Simulation summary

Crystal	Space group	Case	Functional	Remark	Result	observed
tetragonal ordered Si<sub>0.125</sub>Ge<sub>0.875</sub>	P-4m2	at a pressure of 3 GPa	GFN1-xTB (tight binding)	-	volume 23.1 Å³ per atom	-
tetragonal TiWMn	I4mm	(110) in-plane biaxial strain of +2%	HSE	-	density of states within about 0.2 eV of the Fermi level 0.273 states/eV per atom; mean Fermi velocity 7.050 10⁵ m/s	-
Hf2Pt2Co2ZnGa	P-4m2	-	GGA-PBEsol	-	lattice constant a 4.396 Å; lattice constant c 6.104 Å; density 14.08 g/cm³; mean distance to the nearest neighbour 2.673 Å; shortest distance from Hf to its first shell of neighbours 2.670 Å; longest distance from Hf to its first shell of neighbours 2.682 Å	-
FePd4Ni4	C2/m	-1% biaxial strain in the (100) plane	HSE	-	calculated band gap 0.00 eV	-
CdSbO2F	P21/m	-	HSE06+BSE	-	refractive index at 589 nm with excitons 2.213	-
tetragonal Lu<sub>2</sub>Pd<sub>3</sub>ZnSi<sub>4</sub>	P-4m2	-	HISS	doubtful	density of states within about 0.2 eV of the Fermi level 0.256 states/eV per atom	-
orthorhombic Nb<sub>5</sub>CoRu<sub>5</sub>Pt	Imm2	-	HSE	-	formation energy -0.33 eV per atom	-
orthorhombic Ru<sub>2</sub>TaVO<sub>8</sub>	Imm2	(010) in-plane biaxial strain of +1.2%	r²SCAN	-	density of states within about 0.4 eV of the Fermi level 0.432 states/eV per atom; energy relative to the unstrained cell 5.276 meV/atom; mean in-plane stress, positive in tension 6.473 GPa	-
Hf3Fe4In	R-3m	-	rVV10	-	volume 15.5 Å³ per atom	-
tetragonal Y<sub>2</sub>NiZn	P4/mmm	-	HISS	-	elastic constant C13 49.99 GPa; elastic constant C33 113.8 GPa; elastic constant C44 27.38 GPa; Poisson's ratio (Hill average) 0.306; longitudinal speed of sound in a polycrystal 4.451 km/s; transverse speed of sound in a polycrystal 2.355 km/s	-
monoclinic TaNb<sub>2</sub>Ru<sub>8</sub>Co	Cm	(001) in-plane biaxial strain of -1.5%	GGA-PBEsol	-	volume 13.7 Å³ per atom	-
rhombohedral Ag<sub>6</sub>AsPO<sub>8</sub>	R3	-	LC-ωPBE	-	calculated band gap 7.15 eV	-
tetragonal Ru<sub>4</sub>CoAu<sub>4</sub>	I4/mmm	(100) in-plane biaxial strain of -3.6%	HSE	doubtful	energy relative to the unstrained cell 33.27 meV/atom; mean in-plane stress, positive in tension -8.942 GPa	-
tetragonal iron trigallide	P4<sub>2</sub>/mnm	-	GGA-PBEsol	-	volume 15.4 Å³ per atom	volume = 16.07 Å³/atom (diffraction)
rhombohedral Mg<sub>2</sub>BO<sub>3</sub>F	R-3c	-	r²SCAN	-	bulk modulus 80 GPa	-
monoclinic IrSnTe<sub>4</sub>	P2/m	P2/m configuration, 67% heteroatomic pairs	HISS	-	density of states within about 0.4 eV of the Fermi level 0.295 states/eV per atom	-
monoclinic SrAu<sub>2</sub>Se<sub>2</sub>	C2/c	-	GGA-PBEsol	-	transverse speed of sound in a polycrystal 1.119 km/s; elastic Debye temperature 129.3 K	-
trigonal ordered Ga<sub>0.25</sub>Al<sub>0.75</sub>Sb<sub>0.25</sub>As<sub>0.75</sub>	P3m1	(0001) in-plane biaxial strain of +1.2%	GGA-PBEsol	-	volume 24.9 Å³ per atom	-
cubic NaTaO3	Pm-3m	-	GGA-PBEsol	-	volume 12.3 Å³ per atom	volume = 12.15 Å³/atom (diffraction)
tetragonal TiNbC<sub>2</sub>	P4/mmm	-	LDA	-	density of states within about 0.2 eV of the Fermi level 0.315 states/eV per atom; mean Fermi velocity 6.457 10⁵ m/s	-
monoclinic RuAgCu<sub>2</sub>	P2/m	+3.6% biaxial strain parallel to (001), zero out-of-plane strain	PET-OMat-S (machine-learned potential)	-	energy relative to the unstrained cell 38.81 meV/atom; mean in-plane stress, positive in tension 11.27 GPa	-
tetragonal molybdenum monoboride	I4<sub>1</sub>/amd	uniaxial [001] strain of -4.5%, laterally clamped	HSE	-	density of states within about 0.2 eV of the Fermi level 0.264 states/eV per atom; energy relative to the unstrained cell 44.22 meV/atom; uniaxial stress, positive in tension -32.88 GPa	-
monoclinic HfTaNb<sub>2</sub>O<sub>8</sub>	C2/m	-	r²SCAN	-	lattice constant a 9.763 Å; lattice constant b 6.092 Å; lattice constant c 4.849 Å; density 7.754 g/cm³; mean distance to the nearest neighbour 2.025 Å; β of the conventional cell 90.85 °	-
tetragonal Mg<sub>2</sub>Sc<sub>2</sub>Co	I4/mmm	at a pressure of 2 GPa	GGA-PBEsol	-	change in volume -3.102 %	-